Relaxed structures from a DFT study of Co on C's site in C (Fd-3m)

They can include metastable forms, forms that only their symmetry keeps from distorting, and reference structures, such as a clean host or a free molecule. Many lattices were held, and may come from another functional.

A supercell with the defect (63 C and 1 Co atoms, charge -2, net moment 3 μB), relaxed in r2SCAN:
64
Lattice="0 0 7.1222 0 -7.1222 0 7.1222 0 0" pbc="T T T"
Co 0.445 -6.677 0.445
C 4.006 -6.677 0.445
C 2.247 -4.876 0.422
C 0.445 -3.116 0.445
C 4.006 -3.116 0.445
C 5.766 -1.356 0.422
C 5.766 -4.876 0.469
C 2.247 -1.356 0.469
C 3.115 -5.79 1.333
C 1.333 -4.008 1.333
C 4.878 -3.987 1.328
C 3.135 -2.245 1.328
C 6.68 -2.224 1.333
C 4.898 -0.442 1.333
C 6.551 -5.661 1.461
C 1.462 -0.571 1.461
C 2.247 -6.701 2.247
C 5.766 -6.654 2.247
C 0.422 -4.876 2.247
C 4.001 -4.898 2.224
C 2.225 -3.122 2.224
C 5.788 -3.11 2.224
C 0.469 -1.356 2.247
C 4.012 -1.334 2.224
C 1.333 -5.79 3.114
C 4.878 -5.794 3.135
C 3.113 -4.01 3.113
C 6.685 -3.987 3.135
C 1.328 -2.245 3.135
C 4.9 -2.222 3.113
C 3.135 -0.438 3.135
C 6.68 -0.442 3.114
C 0.445 -6.677 4.006
C 4.006 -6.677 4.006
C 2.225 -4.898 4.001
C 5.788 -4.898 4.012
C 0.445 -3.116 4.006
C 4.006 -3.116 4.006
C 2.225 -1.334 4.012
C 5.788 -1.334 4.001
C 3.135 -5.794 4.878
C 6.68 -5.79 4.898
C 1.328 -3.987 4.878
C 4.9 -4.01 4.9
C 3.113 -2.222 4.9
C 6.685 -2.245 4.878
C 1.333 -0.442 4.898
C 4.878 -0.438 4.878
C 2.247 -6.654 5.766
C 5.766 -6.701 5.766
C 0.469 -4.876 5.766
C 4.012 -4.898 5.788
C 2.225 -3.11 5.788
C 5.788 -3.122 5.788
C 0.422 -1.356 5.766
C 4.001 -1.334 5.788
C 1.462 -5.661 6.551
C 6.551 -0.571 6.551
C 4.898 -5.79 6.68
C 3.135 -3.987 6.685
C 6.68 -4.008 6.68
C 1.333 -2.224 6.68
C 4.878 -2.245 6.685
C 3.115 -0.442 6.68

A supercell with the defect (215 C and 1 Co atoms, charge -2, net moment 3 μB), relaxed in r2SCAN:
216
Lattice="0 0 10.6834 0 -10.6834 0 10.6834 0 0" pbc="T T T"
Co 0.445 -10.238 0.446
C 4.006 -10.238 0.445
C 7.568 -10.238 0.445
C 5.787 -8.457 0.445
C 2.252 -8.432 0.421
C 0.445 -6.678 0.445
C 4.021 -6.662 0.442
C 7.553 -6.663 0.449
C 2.227 -4.896 0.445
C 5.787 -4.897 0.445
C 9.347 -4.897 0.445
C 0.445 -3.115 0.445
C 4.021 -3.131 0.449
C 7.553 -3.131 0.442
C 9.322 -1.361 0.421
C 5.787 -1.336 0.445
C 9.323 -8.433 0.469
C 2.251 -1.36 0.469
C 3.117 -9.35 1.333
C 6.676 -9.347 1.336
C 1.333 -7.567 1.333
C 4.898 -7.564 1.336
C 8.43 -7.54 1.332
C 3.119 -5.785 1.336
C 6.67 -5.78 1.334
C 10.237 -5.785 1.336
C 1.336 -4.008 1.337
C 4.903 -4.013 1.335
C 8.455 -4.008 1.336
C 3.144 -2.253 1.333
C 6.675 -2.228 1.336
C 10.24 -2.227 1.333
C 4.898 -0.446 1.337
C 8.457 -0.443 1.333
C 10.108 -9.218 1.465
C 1.466 -0.575 1.466
C 5.787 -10.238 2.226
C 4.005 -8.46 2.223
C 7.558 -8.453 2.231
C 2.223 -6.678 2.223
C 5.785 -6.675 2.227
C 9.343 -6.668 2.231
C 0.445 -4.897 2.226
C 4.008 -4.899 2.227
C 7.566 -4.895 2.227
C 2.231 -3.126 2.231
C 5.789 -3.118 2.227
C 9.351 -3.115 2.223
C 4.016 -1.341 2.231
C 7.569 -1.333 2.223
C 2.252 -10.262 2.251
C 9.323 -10.215 2.251
C 0.422 -8.433 2.251
C 0.469 -1.361 2.251
C 1.333 -9.35 3.117
C 8.43 -9.351 3.143
C 4.898 -9.348 3.119
C 3.114 -7.57 3.114
C 6.673 -7.565 3.118
C 10.241 -7.54 3.143
C 1.335 -5.785 3.119
C 4.896 -5.788 3.116
C 8.455 -5.783 3.118
C 3.118 -4.011 3.118
C 6.678 -4.005 3.116
C 10.238 -4.008 3.119
C 1.332 -2.253 3.144
C 4.901 -2.228 3.118
C 8.46 -2.223 3.114
C 3.144 -0.442 3.144
C 6.675 -0.445 3.119
C 10.241 -0.443 3.117
C 0.445 -10.238 4.005
C 4.021 -10.242 4.021
C 7.553 -10.234 4.021
C 2.223 -8.46 4.005
C 5.785 -8.457 4.008
C 9.343 -8.453 4.016
C 0.441 -6.663 4.021
C 4.005 -6.679 4.005
C 7.566 -6.676 4.007
C 2.227 -4.899 4.008
C 5.787 -4.897 4.006
C 9.347 -4.895 4.008
C 0.449 -3.131 4.021
C 4.008 -3.117 4.007
C 7.569 -3.115 4.005
C 2.231 -1.341 4.016
C 5.789 -1.337 4.008
C 9.351 -1.333 4.005
C 3.119 -9.348 4.898
C 6.67 -9.349 4.903
C 10.237 -9.347 4.898
C 1.335 -7.565 4.898
C 4.896 -7.567 4.896
C 8.455 -7.565 4.901
C 3.116 -5.788 4.896
C 6.677 -5.786 4.897
C 10.239 -5.78 4.903
C 1.335 -4.013 4.904
C 4.897 -4.007 4.897
C 8.457 -4.005 4.896
C 3.118 -2.228 4.901
C 6.678 -2.226 4.896
C 10.238 -2.228 4.898
C 1.336 -0.446 4.898
C 4.903 -0.444 4.904
C 8.455 -0.445 4.898
C 2.227 -10.238 5.787
C 5.787 -10.238 5.787
C 9.347 -10.238 5.787
C 0.445 -8.457 5.787
C 4.008 -8.456 5.785
C 7.566 -8.457 5.788
C 2.227 -6.675 5.785
C 5.787 -6.677 5.787
C 9.347 -6.675 5.788
C 0.445 -4.897 5.787
C 4.007 -4.897 5.787
C 7.567 -4.897 5.787
C 2.227 -3.118 5.789
C 5.787 -3.116 5.787
C 9.347 -3.118 5.785
C 0.445 -1.336 5.787
C 4.008 -1.337 5.789
C 7.566 -1.337 5.785
C 1.336 -9.347 6.676
C 4.903 -9.349 6.67
C 8.455 -9.348 6.675
C 3.118 -7.565 6.673
C 6.678 -7.567 6.678
C 10.238 -7.564 6.675
C 1.335 -5.78 6.67
C 4.897 -5.786 6.677
C 8.457 -5.788 6.678
C 3.116 -4.005 6.678
C 6.677 -4.007 6.677
C 10.239 -4.013 6.67
C 1.335 -2.228 6.676
C 4.895 -2.226 6.678
C 8.455 -2.228 6.673
C 3.118 -0.445 6.676
C 6.67 -0.444 6.67
C 10.237 -0.446 6.676
C 0.445 -10.238 7.568
C 4.021 -10.234 7.553
C 7.553 -10.242 7.552
C 2.231 -8.453 7.557
C 5.789 -8.456 7.565
C 9.351 -8.46 7.568
C 0.449 -6.662 7.552
C 4.008 -6.676 7.566
C 7.569 -6.679 7.568
C 2.227 -4.895 7.566
C 5.787 -4.897 7.567
C 9.347 -4.899 7.565
C 0.441 -3.131 7.553
C 4.005 -3.115 7.569
C 7.566 -3.117 7.566
C 2.223 -1.333 7.569
C 5.785 -1.337 7.566
C 9.343 -1.341 7.558
C 3.144 -9.351 8.43
C 1.332 -7.539 8.43
C 10.241 -2.253 8.43
C 8.43 -0.442 8.43
C 10.24 -9.35 8.457
C 6.675 -9.348 8.455
C 4.901 -7.565 8.455
C 8.46 -7.57 8.46
C 3.118 -5.782 8.455
C 6.678 -5.788 8.457
C 10.238 -5.785 8.455
C 1.335 -4.008 8.455
C 4.895 -4.005 8.458
C 8.455 -4.011 8.455
C 3.113 -2.223 8.46
C 6.672 -2.228 8.455
C 1.332 -0.442 8.458
C 4.898 -0.445 8.455
C 9.322 -10.262 9.322
C 2.251 -10.214 9.323
C 5.787 -10.238 9.347
C 4.016 -8.453 9.343
C 0.469 -8.432 9.322
C 2.231 -6.667 9.343
C 5.789 -6.675 9.347
C 0.445 -4.896 9.347
C 4.008 -4.895 9.347
C 7.566 -4.899 9.347
C 5.785 -3.118 9.347
C 9.343 -3.126 9.343
C 0.421 -1.36 9.323
C 7.558 -1.341 9.343
C 7.569 -8.46 9.351
C 9.351 -6.678 9.351
C 2.223 -3.115 9.351
C 4.005 -1.333 9.351
C 1.466 -9.218 10.108
C 10.108 -0.575 10.108
C 8.457 -9.35 10.241
C 4.898 -9.347 10.237
C 6.675 -7.565 10.238
C 10.241 -7.567 10.241
C 3.144 -7.539 10.241
C 1.336 -5.785 10.237
C 4.903 -5.78 10.239
C 8.455 -5.785 10.238
C 3.118 -4.008 10.239
C 6.67 -4.013 10.239
C 10.237 -4.008 10.237
C 8.43 -2.253 10.241
C 1.332 -2.226 10.241
C 4.898 -2.228 10.239
C 3.116 -0.442 10.241
C 6.675 -0.446 10.237

A supercell with the defect (63 C and 1 Co atoms, charge -2, net moment 3 μB), relaxed in HSE06 with r2SCAN's correction to the forces for the k-mesh:
64
Lattice="0 0 7.0868 0 -7.0868 0 7.0868 0 0" pbc="T T T"
Co 0.446 -6.646 0.44
C 3.987 -6.645 0.442
C 2.238 -4.85 0.42
C 0.444 -3.101 0.442
C 3.987 -3.101 0.441
C 5.736 -1.352 0.419
C 5.736 -4.85 0.465
C 2.238 -1.353 0.465
C 3.097 -5.76 1.327
C 1.325 -3.987 1.327
C 4.852 -3.966 1.322
C 3.119 -2.233 1.322
C 6.646 -2.212 1.327
C 4.873 -0.44 1.327
C 6.512 -5.626 1.461
C 1.459 -0.573 1.462
C 2.238 -6.667 2.237
C 5.736 -6.622 2.237
C 0.421 -4.85 2.237
C 3.982 -4.874 2.213
C 2.214 -3.106 2.213
C 5.76 -3.096 2.213
C 0.466 -1.352 2.237
C 3.992 -1.328 2.213
C 1.325 -5.76 3.099
C 4.852 -5.765 3.121
C 3.096 -3.989 3.098
C 6.651 -3.966 3.121
C 1.32 -2.233 3.121
C 4.874 -2.211 3.098
C 3.119 -0.435 3.121
C 6.646 -0.44 3.099
C 0.444 -6.645 3.986
C 3.987 -6.645 3.986
C 2.214 -4.874 3.98
C 5.76 -4.874 3.991
C 0.444 -3.101 3.986
C 3.987 -3.101 3.986
C 2.214 -1.328 3.991
C 5.76 -1.328 3.98
C 3.119 -5.765 4.854
C 6.646 -5.76 4.875
C 1.32 -3.966 4.853
C 4.874 -3.989 4.876
C 3.096 -2.211 4.876
C 6.651 -2.233 4.854
C 1.325 -0.44 4.875
C 4.852 -0.435 4.853
C 5.736 -6.667 5.734
C 2.238 -6.622 5.734
C 0.466 -4.85 5.734
C 0.421 -1.353 5.734
C 3.992 -4.874 5.758
C 2.214 -3.096 5.758
C 5.76 -3.106 5.758
C 3.982 -1.328 5.758
C 1.459 -5.625 6.514
C 6.511 -0.573 6.514
C 4.873 -5.76 6.647
C 6.646 -3.987 6.647
C 1.325 -2.212 6.647
C 3.098 -0.44 6.647
C 3.119 -3.966 6.652
C 4.852 -2.233 6.652

A supercell with the defect (63 C and 1 Co atoms, charge -2, net moment 3 μB), relaxed in PBEsol with r2SCAN's correction to the forces for the k-mesh:
64
Lattice="0 0 7.1099 0 -7.1099 0 7.1099 0 0" pbc="T T T"
Co 0.444 -6.665 0.445
C 4 -6.666 0.444
C 2.243 -4.869 0.423
C 0.445 -3.111 0.444
C 4 -3.112 0.444
C 5.758 -1.354 0.423
C 5.758 -4.869 0.463
C 2.243 -1.354 0.464
C 3.108 -5.778 1.332
C 1.33 -4 1.332
C 4.869 -3.98 1.327
C 3.128 -2.24 1.328
C 6.667 -2.219 1.332
C 4.889 -0.441 1.332
C 6.54 -5.651 1.459
C 1.457 -0.569 1.458
C 2.243 -6.687 2.241
C 5.758 -6.647 2.241
C 0.426 -4.869 2.241
C 3.995 -4.89 2.219
C 2.221 -3.116 2.22
C 5.779 -3.107 2.219
C 0.465 -1.354 2.241
C 4.005 -1.333 2.22
C 1.33 -5.778 3.11
C 4.869 -5.782 3.13
C 3.107 -4.002 3.108
C 6.671 -3.98 3.13
C 1.326 -2.239 3.13
C 4.89 -2.218 3.108
C 3.128 -0.437 3.13
C 6.667 -0.441 3.11
C 0.445 -6.666 3.998
C 4 -6.665 3.998
C 2.221 -4.89 3.994
C 5.779 -4.89 4.003
C 0.444 -3.112 3.998
C 4 -3.112 3.998
C 2.221 -1.333 4.003
C 5.779 -1.333 3.994
C 3.128 -5.782 4.87
C 6.667 -5.778 4.89
C 1.326 -3.98 4.871
C 4.89 -4.002 4.892
C 3.107 -2.218 4.892
C 6.671 -2.24 4.87
C 1.33 -0.441 4.891
C 4.869 -0.437 4.871
C 5.758 -6.687 5.756
C 2.243 -6.646 5.756
C 0.465 -4.869 5.756
C 4.005 -4.89 5.777
C 2.221 -3.107 5.777
C 5.779 -3.116 5.777
C 0.425 -1.354 5.756
C 3.995 -1.333 5.777
C 1.457 -5.652 6.541
C 6.541 -0.569 6.541
C 4.889 -5.778 6.669
C 3.128 -3.98 6.673
C 6.667 -4 6.669
C 1.33 -2.219 6.669
C 4.869 -2.239 6.673
C 3.108 -0.441 6.669
